At the QSGW level, InAl3N4 (P3m1) (at 4 GPa) shows a calculated minimum vertical band gap of 3.510 eV.
According to optB88-vdW, Rb₂LaScS₄ (P2/m) has a calculated minimum vertical band gap of 1.990 eV.
At the HSE06 hybrid DFT level, NaSe (Cmce) shows a calculated minimum vertical band gap of 2.009 eV.
At the r2SCAN meta-GGA level, galena (PbS) (Fm3̄m) (-1.5% uniaxial strain parallel to [110]) shows a calculated minimum vertical band gap of 0.602 eV. As measured, unstrained PbS (rocksalt, Fm-3m) has a smallest direct gap of 0.41 eV (300 K, direct).
At the HSE06 hybrid DFT level, RbLuTe₂ (P6₃/mmc) shows a calculated minimum vertical band gap of 2.976 eV.
At the mTASK level, Al₄NP₂As (Pm) shows a calculated minimum vertical band gap of 1.109 eV.
At the HISS level, Zr2SSe2Te (P3m1) (on the lattice of Sn2SSe2Te) shows a calculated minimum vertical band gap of 1.051 eV.
According to HSE06 hybrid DFT, Al₅AsSb₄ (I4̄m2) has a calculated minimum vertical band gap of 1.586 eV.
According to revM11, Mg₃SSe₂ (P3m1) has a calculated minimum vertical band gap of 8.317 eV.
At the N12-SX level, Ba₃Sr₃As₂PBr₃ (Cm) (biaxial ε∥ = +3.6%, (010) plane) shows a calculated minimum vertical band gap of 2.052 eV.
According to WC, MgZn₂O₃ (P3m1) (under 10 GPa) has a calculated minimum vertical band gap of 1.319 eV. Experimentally, MgZn2O3 (alloy, P63mc) has a band gap of 3.99 eV (film, optical transmission).
According to r2SCAN+rVV10, LaSc₃N₄ (P4̄3m) (in the YSc₃N₄ lattice) has a calculated minimum vertical band gap of 2.483 eV.
At the HSE06 hybrid DFT level, Fr₂ZnTe₂ (Ibam) shows a calculated minimum vertical band gap of 2.571 eV.
According to rMS-RPBEl, Ag₂GeSiSe₄ (Fmm2) has a calculated minimum vertical band gap of 0.703 eV.
According to r2SCAN50, In₂Ga₂S₃Se (P3m1) has a calculated minimum vertical band gap of 4.308 eV.
At the r2SCAN meta-GGA level, Be2Zn2STe3 (P-4m2) shows a calculated minimum vertical band gap of 1.806 eV.